Calculated properties

crystal	space group	system	theory	result	measured
B2 LaHg	-	-	PET-MAD-S 1.6 (machine-learned potential)	volume 29.7 Å³ per atom	volume 28.85 Å³/atom (diffraction)
rock-salt GeS	Fm-3m	-	DFT (PBEsol)	volume 19.0 Å³ per atom	GeS (Pnma): volume 20.48 Å³/atom (diffraction)
TaSnS4	-	sheet, +0.75% uniaxial strain in its plane, at right angles to a shortest lattice vector	DFT (PBEsol)	density of states within about 0.2 eV of the Fermi level 0.417 states/eV per atom; energy relative to the unstrained cell 0.420 meV/atom; uniaxial stress, positive in tension 0.519 N/m	-
monoclinic ordered MoS0.5SeTe0.5	#6	-2% strain applied along the [010] axis	r2SCAN+D3(BJ)	volume 20.7 Å³ per atom	-
tetragonal InGe2NbO6	#123	-	r2SCAN meta-GGA	electron effective mass 0.28 electron masses	-
tetragonal Li2ClF	#123	-	PET-OMAD-S (machine-learned potential)	volume 12.7 Å³ per atom	-
tetragonal ordered Si0.5Ge0.5	#119	uniaxially strained by +3% along [110], zero transverse strain	GW (G0W0 from PBE)	calculated smallest direct gap 0.896 eV	-
Ag	Fm-3m	at 12 GPa	DFT (PBE)	density of states within about 0.2 eV of the Fermi level 0.257 states/eV per atom; mean Fermi velocity 14.40 10⁵ m/s	-
trigonal ordered CdS0.5Se0.5	#156	-4.5% (0001) biaxial strain	MACE-MPA-0 (machine-learned potential)	lowest optical phonon at the zone centre (negative if imaginary) 33.08 cm⁻¹	-
monoclinic HfO2	P21/c	+1.5% biaxial strain in the (001) plane	HSE06@PBE	calculated band gap 5.86 eV	unstrained HfO2 (monoclinic, P21/c): band gap 5.7 eV
In4N3As	Amm2	-	DFT-LDA	density of states within about 0.2 eV of the Fermi level 0.117 states/eV per atom	-
CrMoB2	I-4m2	-	DFT (PBEsol)	density 7.640 g/cm³; mean distance to the nearest neighbour 2.017 Å; lattice constant a 3.010 Å; lattice constant c 16.27 Å; mean distance from the Cr site to its 7 nearest neighbours 2.194 Å	-